DFT results

Crystal, Symmetry, experimental value, Functional, Result
monoclinic Cs2LiGaH4F2, C2/m, -, PET-MAD-S 1.6 (machine-learned potential), shear modulus (Hill average) 11.98 GPa; Young's modulus (Hill average) 30.18 GPa; highest zone-centre vibration of the computed cell 1493 cm⁻¹; energy of mixing from Cs2LiGaF6 and Cs2LiGaH6 in the P-3m1 structure -9.619 meV/atom; Poisson's ratio (Hill average) 0.259; longitudinal speed of sound in a polycrystal 3.107 km/s
L12 Ni3Pd, Pm-3m, -, PET-OMat-S (machine-learned potential), shear modulus (Hill average) 79.97 GPa; Young's modulus (Hill average) 210.1 GPa; highest zone-centre vibration of the computed cell 264.2 cm⁻¹; energy of mixing from Ni and Pd in the Fm-3m structure 26.54 meV/atom; Poisson's ratio (Hill average) 0.314; longitudinal speed of sound in a polycrystal 5.488 km/s
Sn3Si2C4Ge, P1, -, PET-OMat-S+D3(BJ) (machine-learned potential), shear modulus (Hill average) 88.88 GPa; Young's modulus (Hill average) 217.1 GPa; highest zone-centre vibration of the computed cell 732.4 cm⁻¹; energy of mixing from Si5C4Ge and Sn5C4Ge in the I-4 structure 26.31 meV/atom
monoclinic InAlO3, Cm, -, MACE-MPA-0 (machine-learned potential), shear modulus (Hill average) 40.69 GPa; Young's modulus (Hill average) 112.4 GPa; highest zone-centre vibration of the computed cell 748.1 cm⁻¹; Poisson's ratio (Hill average) 0.382; longitudinal speed of sound in a polycrystal 6.287 km/s; transverse speed of sound in a polycrystal 2.750 km/s
trigonal SnGeS4, P3m1, -, PBE+D3(BJ), shear modulus (Hill average) 24.84 GPa; Young's modulus (Hill average) 61.20 GPa; elastic constant C11 136.6 GPa; elastic constant C12 38.22 GPa
GaF3, R-3c, -, PET-MAD-S 1.6 (machine-learned potential), shear modulus (Hill average) 48.07 GPa; Young's modulus (Hill average) 104.1 GPa; elastic constant C11 89.91 GPa; elastic constant C12 -20.66 GPa; elastic constant C13 38.63 GPa; elastic constant C33 144.3 GPa
Mo4S5SeTe2, Cm, -, MACE-MPA-0+D3(BJ) (machine-learned potential), shear modulus (Hill average) 29.61 GPa; Young's modulus (Hill average) 75.46 GPa; Poisson's ratio (Hill average) 0.274
zinc-blende GaAs, -, "shear modulus = 48.7 GPa, Young's modulus = 117 GPa, C11 = 118.1 GPa (zincblende, single crystal, pure), C12 = 53.8 GPa (zincblende, 300 K, recommended value), C44 = 59.4 GPa (zinc blende, 300 K), Poisson's ratio = 0.29 (sphalerite)", PET-MAD-S 1.6 (machine-learned potential), shear modulus (Hill average) 40.75 GPa; Young's modulus (Hill average) 100.5 GPa; elastic constant C11 100.5 GPa; elastic constant C12 43.85 GPa; elastic constant C44 51.97 GPa; Poisson's ratio (Hill average) 0.233
rhombohedral HfZrTi2N4, R-3m, -, PET-MAD-S 1.6 (machine-learned potential), shear modulus (Hill average) 143.7 GPa; Young's modulus (Hill average) 356.6 GPa; elastic constant C11 403.2 GPa; elastic constant C12 118.9 GPa; elastic constant C13 158.9 GPa; elastic constant C33 384.8 GPa
orthorhombic HfSnO4, Pmn21, -, MACE-MPA-0+D3(BJ) (machine-learned potential), shear modulus (Hill average) 94.15 GPa; Young's modulus (Hill average) 244.1 GPa; Poisson's ratio (Hill average) 0.297; longitudinal speed of sound in a polycrystal 6.373 km/s; transverse speed of sound in a polycrystal 3.427 km/s; elastic Debye temperature 491.2 K
Zn4Hg5S3Te6, P1, -, PET-OMat-S (machine-learned potential), shear modulus (Hill average) 16.66 GPa; Young's modulus (Hill average) 43.96 GPa; highest zone-centre vibration of the computed cell 274.3 cm⁻¹; energy of mixing from Hg3STe2 and Zn3STe2 in the P3m1 structure 10.09 meV/atom; Poisson's ratio (Hill average) 0.320; longitudinal speed of sound in a polycrystal 3.107 km/s
HgMnO3, Pm-3m, -, r2SCAN, shear modulus (Hill average) 88.36 GPa; Young's modulus (Hill average) 231.4 GPa; elastic constant C11 324.8 GPa; elastic constant C12 140.9 GPa; elastic constant C44 86.05 GPa; largest spin moment on one atom 2.422 μB
RbCdF3, Pm-3m, "shear modulus = 25.7 GPa, C11 = 109.6 GPa, C12 = 37.3 GPa, C44 = 20.4 GPa, Poisson's ratio = 0.316 (cubic perovskite, 298 K, Hill average of single-crystal elastic constants, ultrasonic pulse)", SevenNet-0 (machine-learned potential), shear modulus (Hill average) 22.15 GPa; Young's modulus (Hill average) 58.46 GPa; elastic constant C11 98.91 GPa; elastic constant C12 31.60 GPa; elastic constant C44 16.64 GPa; Poisson's ratio (Hill average) 0.320
orthorhombic In2GaSb3, Imm2, -, PET-OMat-S (machine-learned potential), shear modulus (Hill average) 19.27 GPa; Young's modulus (Hill average) 49.35 GPa; Poisson's ratio (Hill average) 0.281; Vickers hardness (empirical estimate) 2.909 GPa; longitudinal speed of sound in a polycrystal 3.432 km/s; transverse speed of sound in a polycrystal 1.895 km/s
tetragonal Fe2Co6PdPtNi6, I-42m, -, EAM (force field), shear modulus (Hill average) 60.57 GPa; Young's modulus (Hill average) 162.9 GPa; highest zone-centre vibration of the computed cell 303.6 cm⁻¹; energy of mixing from FeCo3PtNi3 and FeCo3PdNi3 in the P-4m2 structure 3.489 meV/atom; Poisson's ratio (Hill average) 0.345; longitudinal speed of sound in a polycrystal 5.024 km/s
Na8SeS3, Pm-3m, -, PBEsol, shear modulus (Hill average) 17.69 GPa; Young's modulus (Hill average) 44.08 GPa; highest zone-centre vibration of the computed cell 249.4 cm⁻¹; energy of mixing from Na2S and Na2Se in the Fm-3m structure 3.25 meV/atom; Poisson's ratio (Hill average) 0.246; longitudinal speed of sound in a polycrystal 4.984 km/s